compound  space group  case  expt.  functional  remark  result
In3GaSe4  Cmmm  [001] axis strained uniaxially by -1.5%  -  rev-vdW-DF2  -  near-Fermi-level density of states (DOS, window half-width ≈ 0.2 eV) 0.366 states/eV per atom
MgCd2Se3  I-4m2  -  -  PBE  doubtful  mean high-frequency relative permittivity 6.540
WMo3Se8  Pmm2  [100] axis strained uniaxially by +2.25%  -  GFN1-xTB (tight binding)  doubtful: it relaxed to a cell whose proportions differ from the given one's by over 8%  average volume per atom 20 Å³/atom
In4PAs2Sb  Pm  ε_biax = -1.5% in the (001) plane  -  PBEsol  -  strain energy 4.755 meV per atom; mean in-plane stress (negative in compression) -1.745 GPa
Nb4InC3  P6_3/mmc  [0001] axis strained uniaxially by +1.6%  -  PBEsol  -  lattice parameter along the a axis 3.129 Å; lattice parameter c 25.14 Å; ρ_calc 8.139 g/cc; ⟨dNN⟩ 2.296 Å; smallest first-neighbour distance of carbon 2.151 Å; largest C–ligand distance in the first coordination shell 2.248 Å
Ca2PI  R-3m  +2.4% axial strain along [11-20] at fixed cross-section  -  PBE  without LO-TO splitting  ω_max(Γ) 245 cm-1
MgZnSeTe  R3m  -  -  LDA  doubtful: it includes the strain energy of another functional's geometry  enthalpy of formation -0.6 eV/atom
Zr3SiO8  P2/m  -  -  PET-MAD-S 1.6+D3(BJ) (machine-learned potential)  -  average volume per atom 11 Å³/atom
manganese monoarsenide (MnAs)  P6_3/mmc  -  saturation moment per atom = 1.7 μB (NiAs type, 0 K)  LDA  -  magnetic moment 1.2 μ_B/atom
GaBP2  P3m1  -  -  PBE  -  second-order elastic constant C33 291.6 GPa; second-order elastic constant C44 65.51 GPa
PtAuNi2Si2  P3m1  -1.5% biaxial strain in the (0001) plane, other dimensions held  -  LDA  -  ⟨dNN⟩ 2.287 Å; smallest first-neighbour distance of nickel 2.163 Å; largest Ni–ligand distance in the first coordination shell 2.874 Å
MgPbO3  R-3  at 5 GPa  -  r2SCAN  -  average volume per atom 12 Å³/atom
SnGeSSe3  P3m1  (0001) biaxial strain, ε∥ = -2.4%, ε⊥ = 0  -  PBE+D3(BJ)  -  computed bandgap 0.0 eV
Ca3Ce3CdPb  R-3m  -  -  RPBE  -  near-Fermi-level density of states (DOS, window half-width ≈ 0.2 eV) 2.247 states/eV per atom; spin polarization P close to the Fermi level 47.58 %; max. atomic spin moment ms 1.069 μB
Ti2Mo2C3Si  P6_3/mmc  ε_biax = -2.4% in the (0001) plane  -  SevenNet-0 (machine-learned potential)  -  strain energy 9.550 meV per atom; mean in-plane stress (negative in compression) -5.376 GPa
PbCoAsO5  C2/m  -  -  PBE+U  -  magnetic moment 0.0 μ_B/atom
K4BiAsO5  Amm2  -  -  PBEsol+D3  without LO-TO splitting  ω_max(Γ) 718 cm-1
K2PbCuCl6  Fm-3m  at 1.5 GPa  -  PBE  doubtful  near-Fermi-level density of states (DOS, window half-width ≈ 0.2 eV) 0.168 states/eV per atom
rubidium hexafluorohafnate(IV) (Rb2HfF6)  P-3m1  -  volume = 17.43 Å³/atom (diffraction)  PET-MAD-S 1.6 (machine-learned potential)  -  average volume per atom 17 Å³/atom
HfSn3O8  Pmmm  -  -  PBEsol  -  average volume per atom 11 Å³/atom
Li2Sr6SbAsO12  R-3  ε_biax = +0.8% in the (11-20) plane  -  r2SCAN  doubtful  directionally averaged hole effective mass (harmonic mean) 2.178 mₑ
rutile nickelous fluoride  -  ε_biax = -1.2% in the (001) plane  unstrained NiF2 (P42/mnm): band gap = 9.0 eV  PBEsol  -  computed bandgap 1.1 eV
CuGaCr2Se6  R3  [0001] axis strained uniaxially by +0.5%  -  MACE-MPA-0 (machine-learned potential)  -  average volume per atom 21 Å³/atom
Ti2HfCN2  P3m1  ε_biax = +1% in the (0001) plane  -  TPSS  -  computed bandgap 0.0 eV
In2Ga6Te3Se5  P3m1  -  -  SevenNet-0+D3(BJ) (machine-learned potential)  -  average volume per atom 28 Å³/atom
CoMnO2  R-3m  -  -  WC  -  near-Fermi-level density of states (DOS, window half-width ≈ 0.2 eV) 0.961 states/eV per atom; mean carrier speed at the Fermi energy 0.935 10⁵ m/s; spin polarization P close to the Fermi level 100 %; max. atomic spin moment ms 4.217 μB
FeB-type zirconium monosilicide  -  -  -  PBE  -  near-Fermi-level density of states (DOS, window half-width ≈ 0.2 eV) 0.262 states/eV per atom
TlGaSb2  P-4m2  -  -  revPBE  -  enthalpy of formation 0.0 eV/atom
FeCoB2  Amm2  shear strain of +1.5% between the [001] and [100] directions  -  PBE  -  computed bandgap 0.0 eV
InGa3Al2P6  P3m1  -  -  GFN1-xTB (tight binding)  without LO-TO splitting  ω_max(Γ) 400 cm-1
Ge3Si  P3m1  -  -  LDA  doubtful: the gap is so narrow that the bands may be crossed or inverted  computed bandgap 0.1 eV
Ni3InBi  P-6m2  -  -  PBE  -  enthalpy of formation 0.1 eV/atom